First-principles data

Task: estimate the DFT (r2SCAN) result for As substituting for S in Cd3SeS2 in Imm2 (1 in 10).
Answer: calculated largest gap near EF 1.043 eV and calculated E_LUMO − E_HOMO 0.000 eV

Task: estimate the DFT (PBEsol) result for AuAlAsBr in Cc, monoclinic.
Answer: calculated largest gap near EF 1.368 eV and calculated E_LUMO − E_HOMO 1.368 eV

Task: estimate the HSEsol result for MgZnO2 in P3m1, trigonal.
Answer: calculated largest gap near EF 3.246 eV and calculated E_LUMO − E_HOMO 3.246 eV
Measurements on Mg0.5Zn0.5O (alloy) find a band gap of 4.5 eV (film, metastable solid solution).

Task: estimate the HSEsol result for SnTiS4 in P-3m1.
Answer: calculated largest gap near EF 1.132 eV and calculated E_LUMO − E_HOMO 1.132 eV

Q: What does hybrid DFT (HSE06) give for a neutral vacancy on the tellurium sublattice (V(Te)) (next to 3 Sb) in SnBiSbTe4 in R3m, rhombohedral (simulation box of 28 atoms)?
A: The calculated largest gap near EF is 0.309 eV and the calculated E_LUMO − E_HOMO is 0.309 eV.

Q: What does HSE06@PBE give for a neutral vacancy on the selenium sublattice (V(Se)) in MgGeSSe in R3m, rhombohedral (simulation box of 28 atoms)?
A: The calculated largest gap near EF is 1.390 eV and the calculated E_LUMO − E_HOMO is 1.390 eV.

Task: estimate the HSE06@PBE result for a neutral oxygen interstitial (O(i)) in Li2WO4 in Fd-3m, cubic (simulation box of 28 atoms).
Answer: calculated largest gap near EF 5.459 eV and calculated E_LUMO − E_HOMO 5.459 eV
As measured, undoped Li2WO4 (R-3) has an optical gap of 4.1 eV (direct allowed Tauc fit, UV-Vis Kubelka-Munk Tauc plot).

Task: estimate the DFT (PBE) result for an oxygen-for-nitrogen substitution (O(N)) in a sheet of BN (substitution level 1/16).
Answer: calculated largest gap near EF 4.436 eV and calculated E_LUMO − E_HOMO 0.000 eV

Task: estimate the DFT (r2SCAN) result for a tin-for-aluminum substitution (Sn(Al)) (next to 2 As and 2 P) in Ga3Al3P5As in P1, triclinic (substitution level 1/6).
Answer: calculated largest gap near EF 1.562 eV and calculated E_LUMO − E_HOMO 0.000 eV

Task: estimate the revPBE+D3(BJ) result for ZnSiN2 in R3m, rhombohedral.
Answer: calculated largest gap near EF 0.930 eV and calculated E_LUMO − E_HOMO 0.930 eV

Task: estimate the WC result for a neutral vacancy on the oxygen sublattice (V(O)) (3-fold site) in SnSiO4 in P-421m, tetragonal (simulation box of 24 atoms).
Answer: calculated largest gap near EF 1.667 eV and calculated E_LUMO − E_HOMO 1.667 eV

Q: What does HSE06@PBE give for CO2 in Ima2, orthorhombic?
A: The calculated largest gap near EF is 9.441 eV and the calculated E_LUMO − E_HOMO is 9.441 eV.

Task: estimate the DFT (r2SCAN) result for HfSn3O8 in Cmmm.
Answer: calculated largest gap near EF 2.650 eV and calculated E_LUMO − E_HOMO 2.650 eV

Task: estimate the HSEsol result for alpha-CuInSe2.
Answer: calculated largest gap near EF 0.640 eV and calculated E_LUMO − E_HOMO 0.640 eV
In experiments on it, the band gap is 1.04 eV (chalcopyrite, single crystal, 300 K, spectroscopic ellipsometry).

Q: What does GFN1-xTB (tight binding) give for GeSi2 in P-3m1 (under -1.2% of biaxial strain in the (0001) plane ({111} on the underlying cubic axes))?
A: The calculated largest gap near EF is 0.205 eV and the calculated E_LUMO − E_HOMO is 0.205 eV.

Task: estimate the DFT (LDA) result for neutral sulfur on the tungsten site (S(W)) in a sheet of WS2 (simulation box of 36 atoms).
Answer: calculated largest gap near EF 0.588 eV and calculated E_LUMO − E_HOMO 0.500 eV